Calculated properties

[GGA-PBEsol] orthorhombic NbSi4Ti (Amm2): lattice constant a = 3.578 Å, lattice constant b = 3.524 Å, lattice constant c = 13.58 Å
[PBE+D3(BJ)] InGaS2 (R3m), Hg substituting for In, 1 in 7: lattice constant a = 3.743 Å, lattice constant c = 23.14 Å, mean distance from the doped site to its 4 nearest neighbours = 2.579 Å, change in volume per atom = -1.265 %
[GGA-PBEsol] orthorhombic MoNb (Cmmm): lattice constant a = 3.194 Å, lattice constant b = 4.544 Å, lattice constant c = 4.478 Å, density = 9.648 g/cm³, mean distance to the nearest neighbour = 2.750 Å, shortest distance between two atoms = 2.750 Å
[GGA-PBEsol] trigonal CGeSiSn (P3m1): lattice constant a = 3.708 Å, lattice constant c = 6.182 Å
[r²SCAN] monoclinic GeO6Si2 (C2), Ga-on-Si substitution (GaSi), 12.5% Ga-doped: lattice constant a = 8.689 Å, lattice constant b = 4.947 Å, lattice constant c = 5.505 Å, mean distance from the doped site to its 4 nearest neighbours = 1.815 Å, change in volume per atom = 1.815 %
[GGA-PBEsol] tetragonal AlSi3Ti4 (I4/mmm): lattice constant a = 5.455 Å, lattice constant c = 7.736 Å
[r²SCAN] monoclinic Cd3Mg2Te5 (Cm), In-on-Mg substitution (InMg) (site 2 of 2), 1 in every 6 substituted: lattice constant a = 8.038 Å, lattice constant b = 4.639 Å, lattice constant c = 19.09 Å, mean distance from the doped site to its 4 nearest neighbours = 2.969 Å, change in volume per atom = 1.618 %
[GGA-PBE] zinc-blende GaP: lattice constant a = 5.506 Å [observed: a = 5.45 Å (300 K)]
[GGA-PBEsol] rhombohedral Ga2InO6Sc (R3), Pb-on-In substitution (PbIn), 1 in every 4 substituted: lattice constant a = 5.218 Å, lattice constant c = 14.09 Å, mean distance from the doped site to its 6 nearest neighbours = 2.341 Å, change in volume per atom = 1.394 %
[r²SCAN] laurite (RuS2), Br-on-S substitution (BrS), 1 in every 16 substituted: lattice constant a = 5.668 Å, mean distance from the doped site to its 4 nearest neighbours = 2.483 Å, change in volume per atom = 2.025 %
[r²SCAN] α-GaPO4 (P3121): lattice constant a = 4.905 Å, lattice constant c = 11.08 Å, density = 3.553 g/cm³, mean distance to the nearest neighbour = 1.582 Å, mean distance from P to its 4 nearest neighbours = 1.535 Å [observed: a = 4.92 Å (powder, X-ray diffraction), density 3.567 g/cm³ (trigonal)]
[GGA-PBEsol] NiCuAl (P3m1), Ge substituting for Al, 11.1% Ge: lattice constant a = 2.654 Å, lattice constant c = 5.970 Å, mean distance from the doped site to its 12 nearest neighbours = 2.590 Å, change in volume per atom = 0.238 %
[GGA-PBE] rhombohedral GeSi2Sn (R3m): lattice constant a = 4.112 Å, lattice constant c = 20.34 Å
[rev-vdW-DF2] rhombohedral Ge3SSe3Sn (R3m): lattice constant a = 3.986 Å, lattice constant c = 40.84 Å, density = 5.368 g/cm³, mean distance to the nearest neighbour = 2.709 Å, mean spacing of the layers = 13.61 Å
[GGA-PBEsol] rhombohedral GaInN2 (R3m): lattice constant a = 3.350 Å, lattice constant c = 16.55 Å, density = 6.586 g/cm³, mean distance to the nearest neighbour = 1.993 Å, mean distance from Ga to its 4 nearest neighbours = 1.998 Å
[r²SCAN] orthorhombic AuLa (Cmcm): lattice constant a = 3.985 Å, lattice constant b = 11.53 Å, lattice constant c = 4.817 Å, density = 10.08 g/cm³, mean distance to the nearest neighbour = 3.158 Å, shortest distance between two atoms = 3.142 Å [observed: a = 3.95, b = 11.2, c = 4.78 Å (on the paper's own axes)]
[DFT-LDA] monoclinic AlAs3GaIn (Cm), Mg-on-Ga substitution (MgGa) (site 2 of 2), 1 in every 6 substituted: lattice constant a = 15.14 Å, lattice constant b = 4.045 Å, lattice constant c = 9.757 Å, mean distance from the doped site to its 4 nearest neighbours = 2.535 Å, change in volume per atom = 0.791 %
[GGA-PBEsol] tetragonal Al2N5Sc3 (I4/mmm), Ti-on-Sc substitution (TiSc) (site 2 of 2), 16.7% Ti-doped: lattice constant a = 3.047 Å, lattice constant c = 21.47 Å, mean distance from the doped site to its 6 nearest neighbours = 2.144 Å, change in volume per atom = -2.382 %
[GGA-PBE] BrGe2P, Se-on-Br substitution (SeBr) in a sheet, 1 in every 8 substituted: lattice constant a = 3.766 Å, lattice constant b = 4.685 Å, height between the outermost atoms = 8.654 Å, mean distance from the doped site to its 2 nearest neighbours = 2.451 Å, change in area per atom = 1.173 %
[r²SCAN] 3R-CaSi2 (R-3m): lattice constant a = 3.836 Å, lattice constant c = 15.84 Å [observed: a = 3.825, c = 15.882 Å (3-layer polytype, powder X-ray diffraction)]
[DFT-LDA] tetragonal AlInS4Zn (I-4), Ge-on-In substitution (GeIn), 1 in every 5 substituted: lattice constant a = 5.207 Å, lattice constant c = 10.78 Å, mean distance from the doped site to its 4 nearest neighbours = 2.399 Å, change in volume per atom = -0.624 %
[GGA-PBE] trigonal SSn3Te2 (P-3m1), In-on-Sn substitution (InSn) (next to 6 Te), 1 in every 12 substituted: lattice constant a = 4.377 Å, lattice constant c = 10.80 Å, mean distance from the doped site to its 6 nearest neighbours = 3.196 Å, change in volume per atom = -0.297 %
[rVV10] hexagonal Br2Pb (P6_3mc): lattice constant a = 4.461 Å, lattice constant c = 12.36 Å, density = 5.721 g/cm³, mean distance to the nearest neighbour = 3.083 Å, mean spacing of the layers = 6.181 Å [observed: Br2Pb (Pnma): density 6.66 g/cm³ (298 K)]
[GGA-PBE] tetragonal Ir2Pd (I4/mmm), Ag-on-Ir substitution (AgIr), 1 in every 18 substituted: lattice constant a = 2.756 Å, lattice constant c = 11.75 Å, mean distance from the doped site to its 12 nearest neighbours = 2.770 Å, change in volume per atom = 0.633 %